Calculated properties

At the DFT (PBE) level, the (10-10) surface of CrGeTe2 (P-3m1) (7.2 Å film) shows a surface energy of 0.2 J/m2.
At the r2SCAN meta-GGA level, a (0001) slab of Mn$_3$Pt (P6$_3$/mmc, #194) (thickness t = 7.9 Å) (remark: doubtful) shows a work function of 5.3 eV.
According to HSE06@PBE, Li$_{16}$I$_{15}$Br (Im-3m, #229) has a theoretical widest gap near the Fermi level of 5.157 eV and a theoretical gap between filled and empty levels of 5.157 eV.
At the DFT (PBEsol) level, a (11-20) slab of CoCuSbAs (P3m1, #156) (thickness t = 3.8 Å) shows a surface energy of 0.8 J/m2.
According to DFT (PBEsol), a (100) slab of Al$_3$As$_2$Bi (I-4m2, #119) (thickness t = 8.3 Å) has a mean distance to the nearest neighbour of 2.493 Å, a distance between the film's outermost nuclei of 6.942 Å and a shortest distance between two atoms of 2.433 Å.
According to DFT-LDA, a (110) slab of Ru$_2$FePb (Fm-3m, #225) (thickness t = 11.0 Å) (remark: doubtful: it includes the strain energy of another functional's geometry) has a surface energy of 1.7 J/m2.
At the HSE06@PBE level, lead selenide (Cmcm, #63) shows a theoretical band gap of 1.1 eV. As measured, PbSe (cubic, Fm-3m) has a band gap of 0.27 eV (300 K).
According to HSE06@PBE, a free-standing 2D crystal of α-germanium selenide (Pnma, #62) (thickness of 2 layers) has a theoretical smallest direct gap of 1.514 eV. When GeSe (Pnma) is measured, the smallest direct gap is 1.52 eV (nanostructure, 4 layers, diffuse reflectance).
At the MACE-MPA-0 (machine-learned potential) level, Cl$_{O}$ (site 6 of 9) in rhombohedral alite (tricalcium silicate) (1 out of 15) shows a substitution energy of 3.8 eV.
At the DFT (PBEsol) level, a (010) slab of Sr$_3$P$_4$ (Fdd2, #43) (thickness t = 4.3 Å) shows an ionization energy of 3.3 eV.
At the HSE06@PBE level, a (11-20) slab of NaLiCl$_2$ (R-3m, #166) (thickness t = 5.6 Å) shows a theoretical band gap of 5.6 eV.
At the DFT-LDA level, Mg$_2$Zn$_2$Si$_4$P$_5$N$_3$ (P1, #1) (remark: doubtful: it includes the strain energy of another functional's geometry) shows an energy of formation of -0.6 eV/atom.
At the DFT (PBEsol) level, V$_{Si}$[0] (next to 2 Ge and 2 Si) in Ge$_3$Si$_5$ (Pmm2, #25) (biaxially strained by +1.5% in the (001) plane, cell of 32 atoms) (remark: doubtful) shows a net spin moment of the cell of 0.144 μB and a largest spin moment on one atom of 0.022 μB.
According to DFT (PBE), a substitutional Mg impurity at the Al site (site 1 of 2) in ordered In₀.₂₅Ga₀.₂₅Al₀.₅N (Cm, No. 8) (12.5% Mg) has a lattice constant a of 12.06 Å, a lattice constant b of 3.262 Å, a lattice constant c of 5.667 Å, a mean distance from the doped site to its 4 nearest neighbours of 2.071 Å and a change in volume per atom of 1.346 %.
At the RPBE+D3 level, a (111) slab of Al$_3$Ag (Pm-3m, #221) (thickness t = 9.4 Å) (remark: doubtful) shows a density of states within about 0.2 eV of the Fermi level of 0.360 states/eV per atom.
At the SevenNet-0 (machine-learned potential) level, H$_{i}$[0] in InGaPSb (P222$_1$, #17) (pure-element reservoirs, 32-atom supercell) shows a defect formation energy of 0.6 eV.
At the MACE-MPA-0 (machine-learned potential) level, CdZrCSe (P3m1) shows an energy of formation of 0.1 eV/atom.
At the HSE06@PBE level, a (111) slab of stannous fluoride (Fm-3m, #225) (thickness t = 6.7 Å) shows a theoretical band gap of 4.8 eV.
According to DFT (PBE), a (110) slab of B1 barium telluride (thickness t = 12.5 Å) has an electron affinity of 2.6 eV. Experiment gives BaTe (cubic, Fm-3m) an electron affinity of 1.43 eV (298 K).
At the DFT (PBE) level, a (001) slab of NaCl-type indium monotelluride (thickness t = 9.2 Å) (remark: doubtful: it includes the strain energy of another functional's geometry) shows a surface energy of 0.1 J/m2.
At the AM05 level, SrCaCd$_4$Sb$_4$ (C2/m, #12) shows an energy of mixing from CaCd2Sb2 and SrCd2Sb2 in the P-3m1 structure of 3.559 meV/atom.
At the PBE+D3(BJ) level, Se$_{P}$ (site 2 of 2) in Al$_4$P$_3$As (P-4m2, #115) (+1.5% biaxial strain in the (001) plane, 1/12 doping) (remark: doubtful: it includes the strain energy of another functional's geometry) shows a substitution energy of 0.5 eV.
At the DFT (PBE) level, TiIn$_3$O$_6$ (R3, #146) shows a largest spin moment on one atom of 0.246 μB and an energy of mixing from In2O3 and Ti2O3 in the R-3c structure of 39.64 meV/atom.
According to r2SCAN meta-GGA, Lu$_{Y}$ in double perovskite cesium sodium yttrium fluoride (1 out of 4) has a lattice constant a of 9.000 Å, a mean distance from the doped site to its 6 nearest neighbours of 2.147 Å and a change in volume per atom of -0.424 %.
At the DFT (PBEsol) level, a free-standing 2D crystal of niobium disulfide shows a lattice constant a of 3.301 Å, a mean distance to the nearest neighbour of 2.462 Å, a height between the outermost atoms of 3.119 Å and a mean distance from Nb to its 6 nearest neighbours of 2.462 Å.
According to DFT (PBEsol), As$_{Si}$ (site 2 of 4) in silicon (C2/m, #12) (1 out of 32) (remark: doubtful: it relaxed to a cell whose proportions differ from the given one's by over 8%) has a theoretical gap between filled and empty levels of 0.000 eV.
At the DFT (PBE) level, Sn$_{Si}$[0] (site 2 of 2) in SnGeSi$_2$O$_8$ (Cmm2, #35) (24 atoms/cell) shows a mean outward shift of the defect site's first shell of neighbours of 0.172 Å and a largest shift of a host atom of 0.221 Å.
At the DFT (PBEsol) level, B$_{i}$[0] in TaNbN$_2$ (P-3m1, #164) (32 atoms/cell) shows a largest shift of a host atom of 1.507 Å.
At the DFT (PBEsol) level, the (100) surface of YSc2In2N5 (C2/m) (9.4 Å film) shows a work function of 5.1 eV.
At the DFT (PBEsol) level, Zn$_{Ga}$ (site 1 of 2) in In$_2$GaN$_3$ (P3m1, #156) (1 out of 6) shows a lattice constant a of 3.415 Å, a lattice constant c of 16.64 Å, a mean distance from the doped site to its 4 nearest neighbours of 2.096 Å and a change in volume per atom of -0.085 %.
According to DFT (PBEsol), V$_{Si}$[0] (site 3 of 3) in TaSiC$_2$ (P3m1, #156) (36 atoms/cell) has a mean outward shift of the defect site's first shell of neighbours of 0.320 Å and a largest shift of a host atom of 0.373 Å.
According to HSE06@PBE, a (100) slab of monoclinic InGaO$_3$ (thickness t = 6.5 Å) (remark: doubtful: differences from other cells or methods may come from unequal k-meshes, smearings or other settings) has a theoretical band gap of 3.4 eV. When bulk InGaO3 (β-Ga2O3 type, C2/m) is measured, the band gap is 3.3 eV (approximate).